formula  space group  system  method  remark  longitudinal speed of sound in a polycrystal [km/s]  transverse speed of sound in a polycrystal [km/s]  elastic Debye temperature [K]  experiment
rock-salt chromium mononitride  -  -  PET-OMat-S (machine-learned potential)  not the ground state  7.820  4.672  745.8  -
cubic Ni1 P1 Tm1  F-43m  -  PET-OMat-S (machine-learned potential)  -  4.883  2.626  339.2  -
cubic Co2 Ta1  Fd-3m  -  PET-OMat-S (machine-learned potential)  -  5.292  2.964  421.8  -
fcc copper  -  -  GFN1-xTB (tight binding)  -  3.583  1.572  219.4  longitudinal speed of sound 5.01 km/s (approximate), transverse speed of sound 2320 m/s (A1 (fcc)), Debye temperature 343 K (calorimetric, low temperature)
cubic BaNbO3  -  -  PET-OMAD-S (machine-learned potential)  -  6.636  3.661  509.1  -
monoclinic Al4 As1 P3  Cm  -  r2SCAN+D3(BJ)  -  7.533  4.271  513.7  -
cubic Co4 Ti1 W1  F-43m  -  EAM (force field)  -  5.429  2.752  391.4  -
B20 cobalt monosilicide  -  -  LDA  -  7.929  4.418  672.1  Debye temperature 510 K (calorimetric)
cubic ZnO (zinc(II) oxide)  Fm-3m  at the lattice parameters of NiO  PET-MAD-S 1.6 (machine-learned potential)  -  7.611  3.764  611.8  unstrained ZnO (P63mc): transverse speed of sound 2.945 km/s (300 K); unstrained ZnO (hexagonal, point group 6mm, P63mc): longitudinal speed of sound 6400 m/s (single crystal, extensional mode); unstrained ZnO (wurtzite, P63mc): Debye temperature 419.1 K (298 K, from elastic constants, Hill average of single-crystal elastic constants, ultrasonic pulse)
cubic Al1 Mg3  Pm-3m  -  PET-OMat-S (machine-learned potential)  -  5.602  3.182  381.6  -
rock-salt PbSe  Fm-3m  -  CHGNet 0.3.0 (machine-learned potential)  -  2.249  0.730  79.56  longitudinal speed of sound 3220 m/s (NaCl type), transverse speed of sound 1750 m/s (300 K, ultrasonic pulse-echo), Debye temperature 153 K (rock salt, ceramic, calorimetric, low-temperature heat capacity)
spinel zinc gallate  -  -  SevenNet-l3i5 (machine-learned potential)  -  6.682  3.471  523.1  -
cubic Au1 Li3 O1  Pm-3m  -  SevenNet-0 (machine-learned potential)  -  3.961  2.113  296.9  -
HfOS  P213  -  PET-OMAD-S (machine-learned potential)  -  5.098  2.610  353.9  -
rock-salt scandium monosulfide  Fm-3m  -  PET-OMAD-S (machine-learned potential)  -  6.971  3.938  506.9  -
cubic As3 Ga4 Sb1  P-43m  at the lattice parameters of In4SbAs3  PET-MAD-S 1.6 (machine-learned potential)  -  3.768  2.543  266.0  -
cubic germanium monosulfide  Fm-3m  -  PBEsol  -  5.618  3.438  423.4  -
zinc-blende mercuric telluride  -  -  LDA  -  2.868  1.358  140.5  longitudinal speed of sound 2.76 km/s (298 K), Debye temperature 142 K (sphalerite, 0 K)
CaB6  Pm-3m  -  LDA  -  10.34  5.856  906.4  Debye temperature 700 K (diffraction, x-ray)
C15 ScAl2  Fd-3m  -  PBEsol  -  7.875  4.890  614.8  -
C15 HfNi2  -  -  PET-OMat-S (machine-learned potential)  -  4.725  2.418  337.0  -
cubic cesium lead tribromide  -  -  CHGNet 0.3.0 (machine-learned potential)  -  2.282  0.859  82.35  -
cubic perovskite cadmium zirconate  -  -  MACE-MPA-0 (machine-learned potential)  -  6.122  2.780  384.1  -
inverse perovskite La3InO  -  -  MACE-MPA-0 (machine-learned potential)  -  4.109  2.305  257.9  -
cubic NbN (niobium mononitride)  Fm-3m  -  AM05  -  7.815  4.007  611.5  Debye temperature 363 K (calorimetric, heat capacity); NbN (hexagonal epsilon-NbN, P63/mmc): longitudinal speed of sound 8.77 km/s (ceramic, 300 K, ultrasonic interferometry), transverse speed of sound 4.91 km/s (ceramic, 300 K, ultrasonic interferometry)
cubic SrZrO3  Pm-3m  -  CHGNet 0.3.0 (machine-learned potential)  -  6.756  3.505  475.8  -
cubic Bi1 Fe1 Nb1  F-43m  at the lattice parameters of NbFeSb  PET-OMat-S (machine-learned potential)  -  5.187  2.609  334.6  -
cubic ZrSiO4 (zirconium orthosilicate)  F-43m  -  MACE-MPA-0 (machine-learned potential)  -  7.560  2.716  317.9  ZrSiO4 (zircon, I41/amd): transverse speed of sound 4.828 km/s (single crystal, 298 K, Hill average from single-crystal elastic constants, ultrasonic pulse); ZrSiO4 (zircon, metamict): longitudinal speed of sound 8.308 km/s (single crystal, 298 K, metamict (radiation-damaged), Hill average from single-crystal elastic constants, ultrasonic pulse), Debye temperature 607.5 K (single crystal, 298 K, from elastic constants, metamict (radiation-damaged), another sample, Hill average, ultrasonic pulse)
half-Heusler lanthanum platinum bismuthide  F-43m  -  r2SCAN  -  3.481  1.795  197.4  -
cubic Rh (rhodium metal)  Fm-3m  -  GFN1-xTB (tight binding)  -  5.060  2.669  366.6  longitudinal speed of sound 6190 m/s, transverse speed of sound 3.64 km/s, Debye temperature 512 K (compiled low-temperature limit)
B2 GaRu  Pm-3m  -  MACE-MPA-0 (machine-learned potential)  -  5.494  2.934  404.6  -
cubic RbMgF3 (rubidium magnesium fluoride)  Pm-3m  at the lattice parameters of KMgF3  PET-MAD-S 1.6 (machine-learned potential)  -  6.442  3.711  527.7  -